Calculated properties

Q: What does DFT-r2SCAN give for CoFe$_{12}$Ge$_{3}$ in Pm$\bar{3}$m, no. 221?
A: The highest mode slope is 3.6 cm-1/GPa, the highest mode Gruneisen parameter is 1.95, the least Gruneisen parameter of modes from 50 cm-1 is 1.35 and the bulk modulus is 163 GPa.

Q: What does r2SCAN+U give for Fe$_{2}$Ca$_{2}$O$_{5}$ in Pnma, no. 62?
A: The highest mode slope is 5.8 cm-1/GPa, the highest mode Gruneisen parameter is 1.09, the least Gruneisen parameter of modes from 50 cm-1 is -0.4 and the bulk modulus is 138 GPa.

Q: What does DFT-r2SCAN give for LaSn in Cmcm?
A: The highest mode slope is 5.0 cm-1/GPa, the highest mode Gruneisen parameter is 2.10, the least Gruneisen parameter of modes from 50 cm-1 is 1.2 and the bulk modulus is 59 GPa.

Q: What does DFT-r2SCAN give for GeSe$_{2}$O$_{6}$ in P2$_{1}$/c, no. 14?
A: The highest mode slope is -1.3 cm-1/GPa, the highest mode Gruneisen parameter is -0.06, the least Gruneisen parameter of modes from 50 cm-1 is -0.4 and the bulk modulus is 39 GPa.

Task: estimate the r2SCAN+rVV10 result for SnGe7Te8 in R3m.
Answer: highest mode slope 1.1 cm-1/GPa, highest mode Gruneisen parameter 0.21, least Gruneisen parameter of modes from 50 cm-1 -1.7 and bulk modulus 34 GPa

Task: estimate the DFT-r2SCAN result for AlNbNi$_{2}$ in Fm$\bar{3}$m, no. 225.
Answer: highest mode slope 2.8 cm-1/GPa, highest mode Gruneisen parameter 1.81, least Gruneisen parameter of modes from 50 cm-1 1.81 and bulk modulus 198 GPa

Q: What does DFT-r2SCAN give for ordered Hf$_{0.875}$Zr$_{0.125}$O$_{2}$ in P1, no. 1?
A: The highest mode slope is 3.2 cm-1/GPa, the highest mode Gruneisen parameter is 0.95, the least Gruneisen parameter of modes from 50 cm-1 is 0.79 and the bulk modulus is 219 GPa.

Q: What does r2SCAN+rVV10 give for Bi$_{2}$Se$_{2}$S in R$\bar{3}$m, no. 166?
A: The highest mode slope is 0.8 cm-1/GPa, the highest mode Gruneisen parameter is 0.12, the least Gruneisen parameter of modes from 50 cm-1 is 0.12 and the bulk modulus is 31 GPa.

Q: What does DFT-r2SCAN give for Ga8BiAs7 in F-43m?
A: The highest mode slope is 4.8 cm-1/GPa, the highest mode Gruneisen parameter is 1.26, the least Gruneisen parameter of modes from 50 cm-1 is -1.1 and the bulk modulus is 67 GPa.

Q: What does DFT-r2SCAN give for Li$_{2}$BH$_{6}$N in R$\bar{3}$, no. 148?
A: The highest mode slope is 8.1 cm-1/GPa, the highest mode Gruneisen parameter is 0.03 and the bulk modulus is 14 GPa.

Task: estimate the r2SCAN+U+rVV10 result for TiOCl in Pmmn.
Answer: highest mode slope 8.0 cm-1/GPa, highest mode Gruneisen parameter 0.40, least Gruneisen parameter of modes from 50 cm-1 -0.6 and bulk modulus 30 GPa
In the lab, TiOCl (Pmmn) shows a bulk modulus of 31 GPa (orthorhombic layered oxyhalide, ambient-pressure phase, 300 K, synchrotron x-ray powder diffraction).

Q: What does DFT-r2SCAN give for dolomite-type SrSnB$_{2}$O$_{6}$?
A: The highest mode slope is 5.9 cm-1/GPa, the highest mode Gruneisen parameter is 0.52, the least Gruneisen parameter of modes from 50 cm-1 is -0.2 and the bulk modulus is 110 GPa.

Q: What does DFT-r2SCAN give for alpha-PbO2-type ZnF$_{2}$?
A: The highest mode slope is 6.5 cm-1/GPa, the highest mode Gruneisen parameter is 1.40, the least Gruneisen parameter of modes from 50 cm-1 is -2.8 and the bulk modulus is 110 GPa.
Measurements on ZnF2 (P42/mnm) find a bulk modulus of 105.2 GPa (adiabatic).

Task: estimate the r2SCAN+U result for Ni$_{5}$Sr$_{6}$O$_{15}$ in R32, no. 155.
Answer: highest mode slope 5.4 cm-1/GPa, highest mode Gruneisen parameter 0.91, least Gruneisen parameter of modes from 50 cm-1 0.46 and bulk modulus 115 GPa

Q: What does DFT-r2SCAN give for As2EuZn2 in P-3m1?
A: The highest mode slope is 5.5 cm-1/GPa, the highest mode Gruneisen parameter is 1.76, the least Gruneisen parameter of modes from 50 cm-1 is 0.9 and the bulk modulus is 63 GPa.

Task: estimate the DFT-r2SCAN result for stannite-type SnFeAg$_{2}$S$_{4}$.
Answer: highest mode slope 5.8 cm-1/GPa, highest mode Gruneisen parameter 1.11, least Gruneisen parameter of modes from 50 cm-1 -1.2 and bulk modulus 61 GPa

Task: estimate the DFT-r2SCAN result for Ba$_{2}$Ge in Pnma, no. 62.
Answer: highest mode slope 6.4 cm-1/GPa, highest mode Gruneisen parameter 1.10, least Gruneisen parameter of modes from 50 cm-1 -0.1 and bulk modulus 23 GPa

Q: What does DFT-r2SCAN give for Ni$_{2}$Sc$_{3}$Si$_{3}$ in Cmcm, no. 63?
A: The highest mode slope is 4.2 cm-1/GPa, the highest mode Gruneisen parameter is 1.39, the least Gruneisen parameter of modes from 50 cm-1 is 0.7 and the bulk modulus is 129 GPa.

Q: What does DFT-r2SCAN give for Sr2Sn in Pnma?
A: The highest mode slope is 6.5 cm-1/GPa, the highest mode Gruneisen parameter is 1.20, the least Gruneisen parameter of modes from 50 cm-1 is 0.3 and the bulk modulus is 26 GPa.

Q: What does DFT-r2SCAN give for ZnZr$_{2}$ in I4/mmm, no. 139?
A: The highest mode slope is 2.6 cm-1/GPa, the highest mode Gruneisen parameter is 1.31, the least Gruneisen parameter of modes from 50 cm-1 is 0.8 and the bulk modulus is 103 GPa.

Q: What does DFT-r2SCAN give for B1 YN?
A: The highest mode slope is 4.0 cm-1/GPa, the highest mode Gruneisen parameter is 3.56, the least Gruneisen parameter of modes from 50 cm-1 is 3.56 and the bulk modulus is 170 GPa.

Task: estimate the DFT-r2SCAN result for L12 GaFe$_{3}$.
Answer: highest mode slope 3.3 cm-1/GPa, highest mode Gruneisen parameter 1.86, least Gruneisen parameter of modes from 50 cm-1 1.58 and bulk modulus 173 GPa

Task: estimate the DFT-r2SCAN result for Rh$_{2}$BaP$_{2}$ in I4/mmm, no. 139.
Answer: highest mode slope 4.5 cm-1/GPa, highest mode Gruneisen parameter 1.09, least Gruneisen parameter of modes from 50 cm-1 1.0 and bulk modulus 91 GPa

Task: estimate the r2SCAN+rVV10 result for AgYSrSe$_{3}$ in Cmcm, no. 63.
Answer: highest mode slope 4.2 cm-1/GPa, highest mode Gruneisen parameter 1.11, least Gruneisen parameter of modes from 50 cm-1 0.71 and bulk modulus 52 GPa